formula, space group, case, functional, remark, result, observed
IrCu8, I4/mmm, -, PBEsol, -, formation energy 0.06 eV/atom, -
AuCu3Al2 (001) surface, I4_1/amd, 23.0 Å thin film, BEEF-vdW, doubtful, density of states within about 0.2 eV of the Fermi level 0.253 states/eV per atom, -
BaBe2N2, I4/mcm, -, PET-MAD-S 1.6 (machine-learned potential), -, volume 13.4 Å³/atom, -
Ag6ZnGa5 (010) surface, C2/m, 8.7 Å thin film, LDA, -, work function 4.55 eV, -
Sc2Zr3TiNb2C8, C2/m, -, PET-OMAD-S (machine-learned potential), -, transverse speed of sound in a polycrystal 5.020 km/s; elastic Debye temperature 727.8 K, -
stannite CCdTS, I-42m, "tin-site arsenic (As_Sn), site fraction 1/4", HSE06, "doubtful: a missing or small moment may come from starting with too little spin, or none", calculated widest gap near the Fermi level 0.536 eV; calculated gap between filled and empty levels 0.000 eV, undoped Cu2CdSnS4 (I-42m): band gap = 1.45 eV
Ca2AlBiO6, P2_1/c, -, HSE06, -, formation energy -2.30 eV/atom, -
BaPtIrGe2, I-4m2, -, PBEsol, -, density of states within about 0.4 eV of the Fermi level 0.443 states/eV per atom, -